Calculated properties

BMgNaO$_{3}$ [C2/c, #15]
functional: HSE06
atomic volume: 10.0 Å^3/atom
expt.: volume 10.02 Å³/atom (295 K, diffraction)